Simulation summary

## rhombohedral ZnFe2O4 (R-3)
r2SCAN+U results
mass per unit volume: 4.20 g cm⁻³
energy relative to the most stable decomposition products: 49 meV/atom
experiment: ZnFe2O4 (Fd-3m): density 5.33 g/cm³ (293 K)

## Nd4TeSe5 (P21/m)
r2SCAN+rVV10 results
energy relative to the most stable decomposition products: 5 meV/atom

## MgAl4As4Te (Cmc21)
HSE06 hybrid DFT results
calculated Eg (direct): 2.10 eV
calculated fundamental gap including spin–orbit effects: 1.99 eV

## orthorhombic Pd2Cd5 (Ibam)
r2SCAN meta-GGA results
formation enthalpy: -0.27 eV atom⁻¹

## triclinic NaHTeOF6 (P1)
r2SCAN+rVV10 results
stabilisation energy of the self-trapped hole relative to the delocalised hole: 1.90 eV
energy of the self-trapped hole level above the valence band maximum: 3.86 eV

## orthorhombic ordered BeTe0.25S0.75 (Pmc21)
HSE06 hybrid DFT results
calculated Eg (direct): 3.76 eV
mass per unit volume: 3.35 g cm⁻³
energy relative to the most stable decomposition products: 70 meV/atom

## LaMoO5 (P-1)
r2SCAN+U results
mass per unit volume: 5.35 g cm⁻³
energy relative to the most stable decomposition products: 45 meV/atom

## orthorhombic Sr2GeO4 (Fddd)
r2SCAN meta-GGA results
shear modulus μ: 31 GPa
elastic modulus: 83 GPa

## Ba4Ti2Nb4O13 (I4/mmm), no spin
r2SCAN meta-GGA results
mass per unit volume: 6.38 g cm⁻³
energy of cohesion: 6.49 eV atom⁻¹
DOS at EF: 0.149 per eV per atom

## RbGa6Ge (P-3m1)
r2SCAN+rVV10 results
magnetic moment per atom: 0.00 μ_B/atom

## trigonal Nb4Al4Si7C14 (P3m1), single copper impurity atom
r2SCAN meta-GGA results
ΔH_sol(Cu): 2.05 eV
solution energy of Cu referenced to its chemical potential at saturation: 2.21 eV

## Ni7Ga2O10 (P-1)
r2SCAN+U results
E(lowest non-FM order) − E(FM): -73 meV per magnetic atom

## tetragonal SrCu2SiS4 (I-42m)
HSE06+D3 results
calculated band gap: 2.30 eV
experiment: SrCu2SiS4 (P3121): band gap 3.04 eV (powder, 295 K, diffuse reflectance)

## tetragonal Na2Hf2As2O (I4/mmm)
r2SCAN meta-GGA results
mass per unit volume: 6.67 g cm⁻³
energy relative to the most stable decomposition products: 97 meV/atom
energy of cohesion: 4.74 eV atom⁻¹
DOS at EF: 0.36 per eV per atom

## orthorhombic Pd3Cu2Au4Sn (Pmmm), (112) slab
r2SCAN+rVV10 results
surface energy per unit area: 1.59 J m-2

## tetragonal Bi2MgO6 (I4/m)
r2SCAN meta-GGA results
incompressibility: 76 GPa

## monoclinic Sn9Bi6OSe2 (Cm), (001) slab
r2SCAN meta-GGA results
surface energy per unit area: 0.27 J m-2

## tetragonal Co21AuAl17Te2 (I4mm)
r2SCAN meta-GGA results
formation enthalpy: -0.40 eV atom⁻¹

## trigonal Ti2Pt3Al2Ge2 (P3m1)
r2SCAN meta-GGA results
mass per unit volume: 9.26 g cm⁻³
energy relative to the most stable decomposition products: 101 meV/atom
energy of cohesion: 5.49 eV atom⁻¹
DOS at EF: 0.40 per eV per atom

## tetragonal V5FeNi2 (P-4m2)
r2SCAN meta-GGA results
mass per unit volume: 7.24 g cm⁻³
energy relative to the most stable decomposition products: 42 meV/atom
energy of cohesion: 4.79 eV atom⁻¹
DOS at EF: 1.11 per eV per atom

## MgBe4N3 (P-3m1)
r2SCAN meta-GGA results
mass per unit volume: 2.80 g cm⁻³
energy relative to the most stable decomposition products: 176 meV/atom
energy of cohesion: 4.86 eV atom⁻¹

## hexagonal La3IrIn5 (P-62m)
r2SCAN meta-GGA results
mass per unit volume: 8.14 g cm⁻³
energy relative to the most stable decomposition products: -11 meV/atom
energy of cohesion: 4.15 eV atom⁻¹
DOS at EF: 0.46 per eV per atom

## orthorhombic CaCu3Al2 (Pnma)
r2SCAN meta-GGA results
formation enthalpy: -0.28 eV atom⁻¹

## rhombohedral ordered Ga0.75Al0.25Sb0.25As0.75 (R3m)
HSE06 hybrid DFT results
formation enthalpy: -0.40 eV atom⁻¹

## tetragonal Hf2Ta2C3N (P4/mmm), (001) slab
RPBE results
E_ads(H) from RPBE: -0.12 eV
E_ads(N) from RPBE: 0.03 eV
difference in energy of adsorption (H minus N) at the GGA-RPBE level: -0.15 eV

## rhombohedral ScZr2O2 (R-3m)
r2SCAN meta-GGA results
calculated band gap: 0.00 eV

## trigonal Cs2NiAl4Si2 (P-3m1)
r2SCAN+rVV10 results
magnetic moment per atom: 0.00 μ_B/atom

## AlSbO4 (I41md), (110) surface, slab: large
the study of adsorption in HSE06+D4 (starting from r2SCAN's structures) results
HSE06-D4 adsorption energy of OH: 1.37 eV

## tetragonal Li3Sn7Te10 (P4/mmm), (110) slab
r2SCAN meta-GGA results
work function Φ: 4.90 eV

## tetragonal YMnSi (P4/nmm)
SCAN results
mass per unit volume: 4.98 g cm⁻³
DOS at EF: 0.42 per eV per atom

## tetragonal LaSbSe (P4/nmm), (001) slab
r2SCAN meta-GGA results
r²SCAN adsorption energy E_ads of molecularly adsorbed H2: -0.11 eV

## hexagonal LiMn6Si6 (P6/mmm)
r2SCAN meta-GGA results
cell volume per atom: 13.0 Å^3/atom